Calculated properties

orthorhombic AlY (Cmcm) | LDA | atomic volume 23 Å³ per atom
α-calcium difluoride, -2.25% axial strain along [111] at fixed cross-section | HSE12s | calculated band-gap energy 10.1 eV; vs measured: unstrained CaF2 (Fm-3m): band gap 12.0 eV
LuNi2Si2 (I4/mmm) | r2SCAN (remark: without LO-TO splitting) | highest Γ-point phonon frequency 427 cm^-1
ZnGa6SiN8 (P-42m) | HSE06 | calculated band-gap energy 3.1 eV
orthorhombic AgPt$_{3}$Mo$_{4}$ (Cmm2) | r2SCAN | ρ(300 K) 32 micro-ohm cm
10H-ZnS (P63mc), +1.5% biaxial strain in the (11-20) plane | PBEsol | atomic volume 20 Å³ per atom; vs measured: unstrained ZnS (10-layer polytype, P63mc): volume 19.76 Å³/atom (diffraction)
tetragonal RuHf$_{2}$ (P4/mmm) | r2SCAN | electronic DOS in a window of about ±0.2 eV centered on the Fermi energy 0.655 states/eV per atom | direction-averaged ω$_{p}$ 4.001 eV | ħω_p,ab 4.381 eV | c-axis Drude plasma frequency 3.105 eV | orientation-averaged ρλ product 14.20 10⁻¹⁶ Ω m² | ρλ figure of merit for basal-plane transport 12.09 10⁻¹⁶ Ω m²
tetragonal WO$_{3}$ (tungstia) (P$\bar{4}$2$_{1}$m), (100)-plane biaxial strain: -0.75% | PET-OMat-S (machine-learned potential) (remark: doubtful) | frequency of the lowest Γ-point optical mode (negative values denote imaginary frequencies) 25.79 cm^-1
hexagonal Rh$_{3}$Ta (P6$_{3}$/mmc) | HSE06 | atomic volume 14 Å³ per atom; vs measured: Rh3Ta (Pm-3m): volume 14.38 Å³/atom (diffraction)
trigonal VW$_{3}$Si$_{2}$C$_{6}$ (P3m1), at 5 gigapascals | r2SCAN | calculated band-gap energy 0.0 eV
HfPdCu4 (F-43m) | HSE06 | electronic DOS in a window of about ±0.2 eV centered on the Fermi energy 0.363 states/eV per atom
tetragonal GaInSb$_{2}$ (P$\bar{4}$m2), +5.4% [110]/[001] shear strain | LDA | strain energy per atom 8.876 meV/atom | shear stress τ 1.722 GPa
monoclinic CuY$_{3}$O$_{6}$ (P2/m) | SevenNet-0 (machine-learned potential) | atomic volume 13 Å³ per atom
orthorhombic MgLi$_{2}$I$_{4}$ (Cmmm) | r2SCAN+D3(BJ) | frequency of the lowest Γ-point optical mode (negative values denote imaginary frequencies) 53.84 cm^-1 | average ε$_{∞}$ 3.893 | directionally averaged long-wavelength refractive index 1.973
cubic In$_{2}$RhLi (Fm$\bar{3}$m) | MACE-MPA-0 (machine-learned potential) | atomic volume 17 Å³ per atom
tetragonal Al$_{6}$As$_{5}$Sb (P$\bar{4}$m2) | PET-OMat-S (machine-learned potential) | frequency of the lowest Γ-point optical mode (negative values denote imaginary frequencies) 54.46 cm^-1 | orientation-averaged phonon thermal conductivity at room temperature 36.27 W/(m·K) | κ$_{L}$ (⊥ c, 300 K) 41.91 W/(m·K) | κ$_{ph}$ ∥ c at room temperature 25.00 W/(m·K) | mean phonon thermal conductivity κ$_{ph}$ at room temperature, excluding phonon-isotope scattering 36.53 W/(m·K)